* BaYCu2O5 (space group P4/mmm): r2SCAN volume 12.4 Å³/atom
* HfCoIrAl (space group F-43m): r2SCAN volume 14.8 Å³/atom
* Y3Ni2Pd (space group P4/mmm): r2SCAN volume 19.9 Å³/atom
* Mg₈In₂Ga₃ (space group Cmmm): r2SCAN volume 22.9 Å³/atom
* Ce3CuGeS7 (space group P63): r2SCAN volume 22.4 Å³/atom
* CaLa5Te6 (space group C2/m): r²SCAN+rVV10 volume 33.4 Å³/atom
* Mn₂As₃ (space group R-3c): r2SCAN volume 17.6 Å³/atom
* YSc₂IrO₈ (space group Cmmm): r2SCAN volume 12.5 Å³/atom
* SrCoSn3 (space group I4mm): r2SCAN volume 24.2 Å³/atom
* Ni₂AsSe₂ (space group P6₃/mmc): r²SCAN+rVV10 volume 16.7 Å³/atom
* CsRbSiTeSe₂ (space group C2/m): r²SCAN+rVV10 volume 36.7 Å³/atom
* C₁₂H₁₂F₆N₄Si (space group P-1): r²SCAN+rVV10 volume 8.9 Å³/atom [observed: volume = 9.23 Å³/atom (293 K, diffraction)]
* Ba₃PdSb₂ (space group Pnma): r²SCAN+rVV10 volume 35.8 Å³/atom
* Pt₄AgZn₅ (space group P4/mmm): r2SCAN volume 14.5 Å³/atom
* Na₃Sr₂UO₆ (space group C2/m): r²SCAN+U volume 15.3 Å³/atom
* PaPu4O10 (space group I4/m): r2SCAN volume 13.2 Å³/atom
* K₂SrPaSe₄ (space group P2/m): r²SCAN+rVV10 volume 31.1 Å³/atom
* Y₂TiPt₄Ge₃ (space group P-4m2): r2SCAN volume 18.4 Å³/atom
* HfIrSi (space group Pnma): r2SCAN volume 15.7 Å³/atom
* Na₃CuAs₃ (space group C2/m): r2SCAN volume 20.7 Å³/atom
* Ca₂MgV₂O₈·2H₂O (space group P-1): r2SCAN volume 10.5 Å³/atom
* Mn₄GeSe₈ (space group F-43m): r2SCAN volume 22.4 Å³/atom
* Mg₃Pt₂ (space group C2/m): r2SCAN volume 16.2 Å³/atom
* Rb₅SI₂Br (space group Cmcm): r²SCAN+rVV10 volume 43.1 Å³/atom